Simulation summary

Compound; Space group; Case; Theory; Remark; Result; experimental value
InAl₃N₃As; Cm; in the InAl₃N₃P lattice; GGA-PBEsol; -; electronic density of states near the Fermi level (within about 0.2 eV) 0.136 states/eV per atom; -
Cu2SiSe3; P21/c; +0.75% biaxial strain in the (001) plane; HSE; -; calculated minimum direct band gap 2.063 eV; -
KRhSe₂; R-3m; under uniaxial strain of +2% in the [0001] direction; GGA-PBEsol; -; average volume per atom 22.6 Å³ per atom; -
CoCu; P-6m2; at 2 gigapascals; MACE-MPA-0 (machine-learned potential); -; average volume per atom 11.3 Å³ per atom; -
Hf₂Al₂C₃; C2/m; -; r²SCAN; -; average volume per atom 12.6 Å³ per atom; -
RuAl₂; I4/mmm; under biaxial strain of +1.5% in the (100) plane; AM05; -; "ΔE vs. the undeformed cell 6.160 meV/atom; mean in-plane stress (negative in compression) 4.751 GPa"; -
Ba₂Ag₄InSn₃; P-4m2; -; PET-OMAD-S (machine-learned potential); -; lowest optical phonon frequency at Γ (imaginary shown as negative) 21.75 cm⁻¹; -
MnNi₆Cu; P4/mmm; -; r²SCAN; -; average volume per atom 10.9 Å³ per atom; -
CrPt₁₂Sn₃; P4/mmm; -; GGA-PBEsol; -; "calculated density 18.21 g cm⁻³; average nearest-neighbor distance 2.776 Å; unit-cell parameter a 3.968 Å; unit cell dimension c 15.92 Å; average Pt-site bond length (12 nearest neighbors) 2.809 Å"; -
Mg₅ZnSe₃Te₃; P3m1; -; PET-MAD-S 1.6 (machine-learned potential); -; lowest optical phonon frequency at Γ (imaginary shown as negative) 21.12 cm⁻¹; -
AgLiIn₂Te₄; I-4; -; r²SCAN; -; "calculated density 5.273 g cm⁻³; average nearest-neighbor distance 2.778 Å; unit-cell parameter a 6.503 Å; unit cell dimension c 12.73 Å; average Li-site bond length (4 nearest neighbors) 2.760 Å"; -
WAl₃; I4/mmm; -; r²SCAN; -; "calculated density 7.378 g cm⁻³; average nearest-neighbor distance 2.693 Å; unit-cell parameter a 3.808 Å; unit cell dimension c 8.220 Å; average W-site bond length (12 nearest neighbors) 2.765 Å"; -
EuAgGa₃; I4mm; -; PET-OMat-S (machine-learned potential); not the ground state; formation energy from the elements -0.40 eV per atom; -
platinum pernitride (PtN₂); Pa-3; under biaxial strain of -1.5% in the (111) plane; GGA-PBEsol; -; average volume per atom 9.1 Å³ per atom; -
HfZr₂PtTe₈; P2/m; -; r²SCAN+D3(BJ); -; average Te-site bond length (3 nearest neighbors) 2.852 Å; -
MgTaCo₄Ga₂; P4/mmm; -; PBEsol+SOC; -; "electronic density of states near the Fermi level (within about 0.2 eV) 0.635 states/eV per atom; max. atomic spin moment ms 0.311 μ_B; maximum magnitude of the site-projected orbital moment 0.014 μ_B"; -
calcium scandate (CaSc₂O₄); Pnma; -; PET-MAD-S 1.6 (machine-learned potential); -; average volume per atom 11.7 Å³ per atom; volume = 11.80 Å³/atom (diffraction)
Zn₃Ga₃Si₂TaO₁₄; P321; -; MACE-MPA-0 (machine-learned potential); -; lowest optical phonon frequency at Γ (imaginary shown as negative) -105.7 cm⁻¹; -
CsSbTe₂; R3m; sheared by +1.2% between the [0001] and [11-20] axes; GGA-PBEsol; doubtful; hole effective mass (harmonic mean over directions) 1.353 m_e; -
CaCd₂S₃; C2/m; -; WC; -; formation energy from the elements -1.19 eV per atom; -
Ag₅HF₄; R-3m; -; PET-MAD-S 1.6 (machine-learned potential); -; "single-crystal elastic constant C11 72.14 GPa; single-crystal elastic constant C12 59.33 GPa; single-crystal elastic constant C13 82.23 GPa; single-crystal elastic constant C33 151.4 GPa; single-crystal elastic constant C44 5.28 GPa"; -
Mo₂RhNi₅; Amm2; -; HSE; -; electronic density of states near the Fermi level (within about 0.2 eV) 0.380 states/eV per atom; -
GaSb₅; C2/c; at 6 gigapascals; GGA-PBEsol; -; electronic density of states near the Fermi level (within about 0.4 eV) 0.484 states/eV per atom; -
Sc₃GaO; Pmmm; -; GGA-PBEsol; -; "electronic density of states near the Fermi level (within about 0.2 eV) 0.547 states/eV per atom; relative energy E_rel (reference: Pm-3m structure) 100.7 meV/atom"; -